Computed values

Compound; Space group; Case; expt.; Functional; Result
carbon dioxide; No. 60; P = 4.5 GPa; -; r2SCAN0; theoretical bandgap 9.72 eV
GeBi2S2Te2; No. 25; -; -; PET-OMat-S (machine-learned potential); cell volume per atom 32.3 Å^3/atom
Y6ScAlN8; P2/m; -; -; r2SCAN; theoretical bandgap 0.61 eV
Sn3P4; P-43m; +1.6% biaxial strain in the (111) plane; -; r2SCAN; cell volume per atom 25.9 Å^3/atom
1T-vanadium ditelluride; No. 164; under uniaxial strain of +1% in the [0001] direction; -; rev-vdW-DF2; "strain energy 0.153 meV/atom; applied uniaxial stress (σ > 0 for tension) 0.170 GPa"
LaNa2BiS4; P-1; -3% uniaxial strain along [001]; -; MACE-MPA-0 (machine-learned potential); "strain energy 3.667 meV/atom; applied uniaxial stress (σ > 0 for tension) -1.640 GPa"
GeCl3F3Si; C2/m; at 4 GPa; -; r2SCAN+D3(BJ); hole effective mass (harmonic mean over directions) 1.266 m_e
C10H8BrN3O2; No. 11; biaxially strained by +1% in the (001) plane; unstrained C10H8BrN3O2 (P21/m): volume 11.20 Å³/atom (250 K, diffraction); PET-OMAD-S+D3(BJ) (machine-learned potential); cell volume per atom 10.5 Å^3/atom